First-principles data

| formula | symmetry | case | functional | remark | highest Γ-point phonon frequency [cm⁻¹] | observed |
|---|---|---|---|---|---|---|
| tetragonal AlZn | P4/mmm | - | r2SCAN | without LO-TO splitting | 198 | - |
| zinc-blende SiGe | F-43m | at 4 GPa | PBE | without LO-TO splitting | 416 | Si0.5Ge0.5 (diamond-type random alloy, Fd-3m): highest zone-centre phonon 490 cm⁻¹ (film, 300 K, Raman scattering) |
| NaCuSe | P4/nmm | - | PBEsol+D3(BJ) | without LO-TO splitting | 214 | - |
| orthorhombic BaPbPI | Pmm2 | - | PBE | without LO-TO splitting | 247 | - |
| tetragonal B2PN | P-4m2 | (001)-plane biaxial strain: -1.6% | r2SCAN | without LO-TO splitting | 941 | - |
| TiSSe | P3m1 | - | PBE+D3(BJ) | without LO-TO splitting | 359 | - |
| MoS2 | - | sheet, on the lattice of MoSe2 | PBE | without LO-TO splitting | 436 | - |
| tetragonal SnPbO2 | P4mm | (001)-plane biaxial strain: -4.5% | PBE+D3(BJ) | without LO-TO splitting | 507 | - |
| trigonal SrCd2As2 | P-3m1 | +2% strain applied along the [1-100] axis | PBEsol | without LO-TO splitting | 167 | - |
| orthorhombic ScPb2NbO6 | Pmm2 | - | SevenNet-0 (machine-learned potential) | without LO-TO splitting | 749 | - |
| orthorhombic Pb2TiSnO6 | Pmm2 | - | MACE-MPA-0 (machine-learned potential) | without LO-TO splitting | 681 | - |
| WMoS2Se2 | - | 2D sheet | rev-vdW-DF2 | without LO-TO splitting | 400 | - |
| rhombohedral BiSb3Se6 | R3m | - | PET-OMat-S+D3(BJ) (machine-learned potential) | without LO-TO splitting | 210 | - |
| NaTlSb2Se4 | C2/m | +2% uniaxial strain along [001] | PBEsol | without LO-TO splitting | 176 | - |
| tetragonal Al2CoCu | P4/mmm | - | r2SCAN | without LO-TO splitting | 369 | - |
| MgZnSe2 | R3m | at 6 GPa | PBEsol | without LO-TO splitting | 338 | - |
| rhombohedral GaBP2 | R3m | (0001)-plane biaxial strain: -1.6% | PET-OMat-S (machine-learned potential) | without LO-TO splitting | 709 | - |
| trigonal InAl2P2As | P3m1 | +3.38% shear deformation between [1-100] and [11-20] | PBE | without LO-TO splitting | 410 | - |
| LuInGa2O6 | P-3m1 | -1% biaxial strain in the (0001) plane | PET-OMat-S (machine-learned potential) | without LO-TO splitting | 656 | - |
| orthorhombic CdZnSSe | Pmm2 | - | PBEsol | without LO-TO splitting | 270 | - |
| trigonal Ga2AlN3 | P3m1 | - | PET-OMat-S (machine-learned potential) | without LO-TO splitting | 736 | - |
| tetragonal MnFe4Pt2Ni3 | P4mm | - | PET-OMat-S (machine-learned potential) | without LO-TO splitting | 266 | - |
| hexagonal Cs2Cd2Cl3Br3 | P-6m2 | - | PET-OMAD-S (machine-learned potential) | without LO-TO splitting | 236 | - |
| tetragonal CdZnTe2 | P-4m2 | uniaxially strained by +1.6% along [001], zero transverse strain | PBE | without LO-TO splitting | 160 | - |